Computed values

compound  space group  system  measured  method  remark  result
Mg3Pb4S3Se4  Cm, no. 8  Cl_Se defect (site 4 of 4), substituted fraction x = 1/12  -  HSE06  -  computed maximum bandgap in the neighbourhood of the Fermi energy 0.511 eV; computed occupied-unoccupied gap 0.000 eV
Hf2NbS8Sn  P2/m, no. 10  ultrathin sheet, 1-layer slab  -  rVV10  -  electronic density of states near the Fermi level (within about 0.2 eV) 0.282 states/eV per atom
Mo2ReS5Te  Cm  Sb substituting for Te, 1 in 4  -  HSE06+D3(BJ)  doubtful: it includes the strain energy of another functional's geometry  substitution energy -0.4 eV
Cd3Mg3Se8Zn2  P-4, no. 81  Sb_Cd defect (site 2 of 2), substituted fraction x = 1/6  -  HSE06  doubtful  computed maximum bandgap in the neighbourhood of the Fermi energy 0.660 eV; M_tot per cell 0.250 μB; largest single-site spin moment (m_max) 0.104 μB
ordered CdSe0.75Te0.25  Pc, no. 7  Sb_Te defect, substituted fraction x = 1/4  -  LDA  -  computed occupied-unoccupied gap 0.000 eV
C3Mo2W4  Cm, no. 8  Va_W^0 defect (site 1 of 3), 27-atom host supercell  -  r2SCAN  -  electronic density of states near the Fermi level (within about 0.4 eV) 0.480 states/eV per atom
As2SSc3  C2/c, no. 15  -  -  PBEsol  -  V/N 19 Å3/atom
S2SeTe2Zn5  Cm, no. 8  Va_Te^0 defect (site 2 of 2), 30-atom host supercell  -  HSE06  -  mean outward NN displacement Δr around the defect -0.156 Å; max. displacement of host atoms 0.790 Å
AuCa2Sr  P4/mmm, no. 123  Va_Ca^0 defect, 32-atom host supercell  -  r2SCAN  -  electronic density of states near the Fermi level (within about 0.4 eV) 0.853 states/eV per atom
As2CaCoRu  I-4m2, no. 119  (100) slab, 5.9 Å thick film  -  PBEsol  doubtful: the cell's symmetry or starting geometry may have kept it from a lower structure  workfunction 4.0 eV
Al2FeMn  Fm-3m, no. 225  -  -  HSE06  -  computed E_gap 0.0 eV
HgMgTlY  F-43m, no. 216  (110) slab, 10.2 Å thick film  -  HSE06  -  workfunction 4.0 eV
ordered Cd0.5Zn0.5S  P-4m2, no. 115  O_i^0 defect, 32-atom host supercell  -  GW (G0W0@PBEsol)  -  computed maximum bandgap in the neighbourhood of the Fermi energy 1.841 eV; computed occupied-unoccupied gap 1.841 eV
AlGa2N3  Cc, no. 9  Mn_Al defect, substituted fraction x = 1/6  -  WC  doubtful: it includes the strain energy of another functional's geometry  substitution energy 3.6 eV
LiLuC2O6  R-3  Pb substituting for Lu, 1 in 4  -  r2SCAN  -  M_tot per cell 1 μB; largest single-site spin moment (m_max) 0.189 μB
ordered MoS1.25Se0.75  P3m1, no. 156  Se_S^0 defect (site 1 of 5), pure-element reservoirs, 36-atom supercell  -  r2SCAN+D3(BJ)  -  formation energy 0.4 eV
Al3Cu2  P-3m1, no. 164  -  -  HSE06  -  electronic density of states near the Fermi level (within about 0.4 eV) 0.195 states/eV per atom
AlB6N7  C2, no. 5  In_B defect (site 3 of 3), substituted fraction x = 1/24  -  HSE06  doubtful: it includes the strain energy of another functional's geometry  substitution energy 7.6 eV
Ca2Ga2LaZn2  R-3m, no. 166  -  -  MACE-MPA-0 (machine-learned potential)  -  shear modulus (VRH average) 16.85 GPa; Hill-averaged Young's modulus 39.44 GPa; C11 83.74 GPa; C12 18.41 GPa; C13 16.14 GPa; C33 10.13 GPa
MgLaNO  Pca21  Ga substituting for Mg, 1 in 8  -  r2SCAN  -  substitution energy 2.2 eV
Sr2GaAl7  P-4m2  neutral Al vacancy (site 4 of 5), 40-atom cell, from the pure elements  -  HSE06  doubtful: it includes the strain energy of another functional's geometry  formation energy 1.2 eV
PdTl2Cl6  Fm-3m  -  -  rSCAN  doubtful: it includes the strain energy of another functional's geometry  ΔHf -0.9 eV per atom
O2PbPd  Imma, no. 74  -  a = 5.463, b = 9.46, c = 4.66 Å (diffraction, on the paper's own axes)  r2SCAN  -  lattice parameter along the a axis 5.464 Å; cell parameter along the b axis 9.456 Å; lattice parameter c 4.714 Å
ordered Sn0.125Ge0.75Si0.125  P3m1, no. 156  -  -  optB88-vdW  -  computed occupied-unoccupied gap 0.000 eV